{"formula": "gamma′-Ni3Al", "case": "at 4 GPa", "xc": "EAM (force field)", "average volume per atom [Å^3/atom]": 11}
{"formula": "MnTe", "sg": "P6_3/mmc, #194", "case": "at 1 GPa", "xc": "PET-OMat-S (machine-learned potential)", "remark": "doubtful: it relaxed to a cell whose proportions differ from the given one's by over 8%", "average volume per atom [Å^3/atom]": 23, "observed": "MnTe (Fm-3m) at ambient pressure: volume 26.73 Å³/atom (diffraction)"}